Simulation summary

CoNi(001) (C2/m) (3.8 Å thick) was studied in DFT (r2SCAN) (remark: doubtful: it includes the strain energy of another functional's geometry), where its surface energy equals 2.3 J/m².
Sr2Bi2O5 (Pnma) was studied in DFT (PBEsol), where its volume equals 19 Å³ per atom.
Sc_Ba (site 2 of 2) in Ba2ZnO3 (C2/c) (1 in every 8 substituted) was studied in r²SCAN+rVV10, where its substitution energy equals 0.6 eV.
The (100) surface of Fr2PoCl4Br2 (I4/mmm) (7.7 Å film) was studied in MS1 (remark: doubtful: it includes the strain energy of another functional's geometry), where its surface energy equals 0.1 J/m².
Within BEEF-vdW, Al2PSb(11-20) (R3m) (6.2 Å thick) is found to have an ionization energy of 5.3 eV.
Within r²SCAN+SOC, ScAuCuGa (F-43m) is found to have a density of states within about 0.2 eV of the Fermi level of 0.350 states/eV per atom and a mean Fermi velocity of 6.351 10⁵ m/s.
NbRhAl2(110) (P4/mmm) (10.4 Å thick) was studied in PET-OMAD-S (machine-learned potential), where its surface energy equals 1.9 J/m².
Within hybrid DFT (HSE06), Rh_Mg⁰ (next to 3 Rh) in Ba4Mg2RhCu (P-6m2) (pure-element reservoirs, 32-atom supercell) (remark: doubtful: it includes the strain energy of another functional's geometry) is found to have a formation energy of 0.3 eV.
Within r²SCAN+rVV10+SOC, FrSnAs (P63mc) is found to have a hole mass (harmonic mean over directions) of 0.152 m_e.
Within r²SCAN+SOC, Cd_In in Zr5In (P-62m) (1 in every 6 substituted) is found to have a substitution energy of 0.8 eV.
n = 2 Ruddlesden–Popper Sr3Ti2O7 was studied in evGW0@PBEsol, where its computed band gap equals 4.3 eV. Experiment gives it a band gap of 3.44 eV (powder, 295 K, diffuse reflectance).
Within WC, Co3Ag2Al (C2/m) (remark: doubtful: it includes the strain energy of another functional's geometry) is found to have a formation energy of 0.2 eV per atom.